| Compound | Space group | Case | Theory | Calculated energy band gap [eV] | experimental value |
|---|---|---|---|---|---|
| W2GaP | P4mm | on the lattice of W2SiP | PBEsol+SOC | 0.00 | - |
| Au2PdSn | I-4m2 | - | TM | 0.00 | - |
| LuTaN2O | Pmc21 | - | HSE06 | 2.54 | - |
| GaB2N2P | P3m1 | on the lattice of AlB2N2P | HSE06+D3(BJ) | 0.00 | - |
| tetragonal NbCu2Pt | P4/mmm | on the lattice of NbRu2Pt | HSE06 | 0.00 | - |
| Sc3GaAl2N6 | P-3m1 | - | DD-RSH-CAM | 2.51 | - |
| Cu2HgSnS4 | I-42m | - | r²SCANh+SOC | 0.53 | band gap 0.9 eV (powder, diffuse reflectance) |
| hexagonal LaAlSi | P-6m2 | on the lattice of LaAlGe | HISS | 0.00 | - |
| Cu2In | Cmcm | - | HISS | 0.00 | - |
| tetragonal MnCuZn6 | P4/mmm | +2% biaxial strain in the (001) plane | WC | 0.00 | - |
| orthorhombic AlBN2 | Pmc21 | - | DSH | 6.28 | - |
| orthorhombic ordered W0.5Mo0.5Ru2Ir | Amm2 | - | LDA | 0.00 | - |
| hexagonal Sr2NCl (strontium nitride chloride) | P63/mmc | - | DD-RSH-CAM | 3.65 | - |
| hexagonal LuAuGe | P63mc | +2% uniaxial strain along [1-100] | LDA | 0.00 | - |
| trigonal In2AlNSb2 | P3m1 | - | rSCAN | 0.00 | - |
| Ta2V2CN | Pm | - | HSE06 | 0.00 | - |
| cubic FeNi7 | Fm-3m | on the lattice of FePd7 | HSE06 | 0.00 | - |
| rhombohedral Ga4Al3PAs6 | R3m | +3% uniaxial strain along [0001] | DD-r²SCANH | 1.68 | - |
| rhombohedral Sb3Ga2N4As | R3m | - | HSE06 | 0.00 | - |
| Hf2PtSe6 | R-3 | on the lattice of Hf2ZrSe6 | r²SCAN+D3(BJ) | 1.03 | - |
| cubic K2LiAlH6 | Fm-3m | - | WC | 2.38 | - |
| monoclinic MgPbHg2S4 | Cm | on the lattice of MgCdHg2S4 | HISS | 1.27 | - |
| rhombohedral CsScSe2 | R-3m | - | r2SCAN | 1.69 | - |
| monoclinic NaCu2PSe3S | Cm | - | HSE06 | 2.23 | - |
| KZn2BO3Cl2 | R32 | - | LDA | 3.77 | optical gap 6.39 eV (UV absorption) |
| cubic Ta2CrCo | Fm-3m | - | LAK | 0.00 | - |
| tetragonal KCdAs | P4/nmm | - | LDA | 0.15 | - |
| tetragonal NiIn2 | I4/mcm | - | HSE12s | 0.00 | - |
| TiNb3B4 | Pmm2 | - | GAM | 0.00 | - |
| trigonal GaBNP | P3m1 | - | PBEsol | 0.00 | - |
| GaAl2P3 | P3m1 | -1.6% uniaxial strain along [0001] | DD-r²SCANH | 2.28 | - |
| HgZn3S4 | P-43m | - | HSE06 | 2.41 | - |